| Crystal | Symmetry | System | expt. | Theory | Remark | Calculated smallest direct gap [eV] |
|---|---|---|---|---|---|---|
| SiCO<sub>4</sub> | P2, no. 3 | (001)-plane biaxial strain: +4.5%, cell clamped out of plane | - | GGA-PBE | - | 5.922 |
| SnGeSi<sub>2</sub>O<sub>8</sub> | P2/m, no. 10 | under biaxial strain of -2.4% in the (001) plane | - | HSE06@PBE | - | 4.421 |
| SnZrS<sub>3</sub>Se | P3m1, no. 156 | - | - | vdW-DF2 | - | 1.234 |
| SnZrO<sub>4</sub> | Cmmm, no. 65 | - | - | GW (G0W0@PBE) | - | 3.688 |
| Ge<sub>2</sub>CO<sub>6</sub> | C222, no. 21 | - | - | GGA-PBEsol | - | 3.468 |
| SnGeO<sub>4</sub> | Pmn2<sub>1</sub>, no. 31 | - | - | GW (G0W0@PBE) | - | 2.064 |
| Al<sub>5</sub>InN<sub>6</sub> | P3m1, no. 156 | - | - | HSE | - | 2.632 |
| Zr<sub>2</sub>GeSiO<sub>8</sub> | I-4, no. 82 | - | - | PBE+D2 | - | 4.153 |
| AlGa<sub>2</sub>In<sub>2</sub>N<sub>5</sub> | R3m, no. 160 | +3% strain along [11-20], no Poisson relaxation | - | DFT-LDA | - | 1.224 |
| CsCl-type cesium bromide | - | - | band gap 7.3 eV | GW (G0W0@PBE) | - | 6.497 |
| MgGeI<sub>4</sub> | - | atomically thin sheet, at the lattice parameters of CdGeI<sub>4</sub> | - | PW91 | - | 2.579 |
| ZnN<sub>2</sub>O<sub>6</sub> | Pa-3, no. 205 | - | - | GGA-PBEsol | - | 3.490 |
| GeSiO<sub>4</sub> | Cm, no. 8 | - | - | HSE06@PBE | - | 6.231 |
| Ga3AlN4 | Pm | +2.4% uniaxial strain along [010] | Ga3AlN4 (alloy, P63mc): band gap 3.95 eV (film, 106 nm, 300 K, spectroscopic ellipsometry) | HSE06@PBE | - | 3.593 |
| zinc-blende cadmium sulfide | - | - | band gap 2.42 eV (sphalerite, 298 K) | HSE03 | - | 1.933 |
| In3GaP4 | P-43m | -3% uniaxial strain along [111] | In0.75Ga0.25P (P63mc): band gap 1.6 eV (nanostructure, 10 K, photoluminescence assigned to band-to-band emission) | PBE+D4 | - | 0.733 |
| InGaN<sub>2</sub> | R-3m, no. 166 | - | In0.5Ga0.5N (alloy, wurtzite, P63mc): band gap 1.75 eV (film, 295 K, optical absorption) | DFT-LDA | - | 0.356 |
| fluorite-type magnesium fluoride | - | - | MgF2 (P42/mnm): band gap 12.0 eV | HSE06@PBE | - | 8.958 |
| Al3As2Sb | P3m1 | on the lattice of Al3P2Sb | - | RPBE | - | 1.065 |
| 27R-silicon carbide | - | under biaxial strain of +3% in the (0001) plane | unstrained SiC (cubic, F-43m): smallest direct gap 6.0 eV (300 K) | rev-vdW-DF2 | - | 3.098 |
| MgCd3Zn2S6 | P3m1 | -1% biaxial strain in the (0001) plane | - | HSE06@PBE | - | 2.394 |
| 2H-tungsten diselenide | P6<sub>3</sub>/mmc, no. 194 | under biaxial strain of -2% in the (0001) plane | unstrained WSe2 (2H, P63/mmc): smallest direct gap 1.71 eV (77 K, A exciton transition energy, exciton binding not added) | optB88-vdW | - | 1.695 |
| Ga<sub>2</sub>AlYN<sub>4</sub> | I-4, no. 82 | uniaxial strain ∥ [001]: +1.6% | - | HSE06@PBE | - | 3.689 |
| Zn<sub>2</sub>CdO<sub>3</sub> | Cm, no. 8 | under biaxial strain of +3.6% in the (001) plane | - | HSE06@PBE | - | 1.439 |
| monoclinic In₄TeSeS₂ | Pm | -2.25% biaxial strain parallel to (001), zero out-of-plane strain | - | DFT-LDA | doubtful: the gap is so narrow that the bands may be crossed or inverted | 1.107 |
| ZnGeTi<sub>2</sub>O<sub>6</sub> | R3, no. 146 | - | - | HSE03 | - | 2.635 |
| zuktamrurite (iron diphosphide) | - | - | - | GW (G0W0@PBEsol) | - | 0.902 |
| ZnSiN2 | P3m1 | -1% uniaxial strain along [0001] | - | GW (G0W0@LDA) | - | 2.056 |
| Mo<sub>4</sub>S<sub>7</sub>Se | P3m1, no. 156 | under biaxial strain of -1% in the (0001) plane | - | r²SCAN | - | 1.500 |
| LiAgF2 | Pmn21 | - | - | HSE06@PBE | - | 3.401 |
| Zn<sub>3</sub>MgO<sub>4</sub> | P3m1, no. 156 | (0001)-plane biaxial strain: +2.4%, cell clamped out of plane | Mg0.25Zn0.75O (alloy, wurtzite, P63mc): band gap 3.8 eV (film, 300 K, optical absorption) | GGA-PBEsol | - | 0.995 |
| hafnium tetrachloride (HfCl<sub>4</sub>) | P2/c, no. 13 | +2.25% [010]/[001] shear strain | - | HSE06@PBE | - | 5.412 |